Q: What does r2SCAN give for Sr₂TlInBr₆ (R3, rhombohedral)?
A: The hole mass (harmonic mean over directions) is 8.126 m_e.

Task: estimate the PET-OMat-S (machine-learned potential) result for ordered CdSe₀.₅Te₀.₅ (Pmc2₁, orthorhombic).
Answer: formation energy -0.5 eV/atom

Q: What does r2SCAN give for BeCd₂S₃ (Cmc2₁, orthorhombic)?
A: The formation energy is -0.9 eV/atom.

Q: What does PET-OMat-S (machine-learned potential) give for Ru₅IrNi₃ (P31m, trigonal)?
A: The formation energy is 0.1 eV/atom.

Task: estimate the rVV10 result for Ti₄TaNbMo₆ (Cm, monoclinic).
Answer: density of states within about 0.4 eV of the Fermi level 0.932 states/eV per atom

Task: estimate the HSE06 result for cubic manganese hexafluorozirconate (+1% biaxial strain in the (001) plane) (remark: without LO-TO splitting).
Answer: highest zone-center phonon 631 cm-1

Task: estimate the HSE06 result for ZrPd2Ga (Fm-3m).
Answer: volume 16 Å³/atom

Task: estimate the r2SCAN result for Y₄PAsBiSb (P2/m, monoclinic).
Answer: density 6.081 g/cm³, mean distance to the nearest neighbour 2.946 Å, lattice constant a 7.313 Å, lattice constant b 4.219 Å, lattice constant c 7.423 Å and β of the conventional cell 109.1 °

Q: What does LDA (VWN) give for TiAg₅ (P4/mmm, tetragonal) (on the lattice of ZrAg5)?
A: The density of states within about 0.2 eV of the Fermi level is 0.757 states/eV per atom and the largest spin moment on one atom is 0.000 μB.

Task: estimate the HSE06 result for 2H-gallium phosphide (at 1.5 GPa).
Answer: calculated band gap 2.2 eV
In the lab, GaP (P63mc) shows a band gap of 2.19 eV (nanostructure, film, 10 K, photoluminescence excitation).

Q: What does HSE06 give for ordered Zn₀.₈Cd₀.₂S (I4̄m2, tetragonal)?
A: The electron effective mass is 0.20 m_e.

Task: estimate the PBEsol result for CuAlSe₂ (copper aluminum diselenide) (P3m1, trigonal).
Answer: volume 22 Å³/atom
When CuAlSe2 (I-42d) is measured, the volume is 21.54 Å³/atom (diffraction).

Task: estimate the v2-sregTM result for Ti₂TaNbN₄ (P3m1, trigonal).
Answer: density of states within about 0.2 eV of the Fermi level 0.403 states/eV per atom

Task: estimate the r2SCAN+rVV10 result for Ti2HgCl4 (C2/m) (at 2 GPa).
Answer: lattice constant a 17.01 Å, lattice constant b 3.176 Å, lattice constant c 5.759 Å, density 4.681 g/cm³ and mean distance to the nearest neighbour 2.545 Å

Q: What does HSE06 give for wurtz-stannite Ag₂CdSiS₄ (+0.8% biaxial strain in the (010) plane)?
A: The lowest optical phonon at the zone centre (negative if imaginary) is 35.97 cm⁻¹.

Task: estimate the HSE06 result for KNi₂Se₂ (I4/mmm, tetragonal) (at 8 GPa).
Answer: volume 17 Å³/atom
In the lab, KNi2Se2 (I4/mmm) at ambient pressure shows a volume of 20.49 Å³/atom (300 K, diffraction).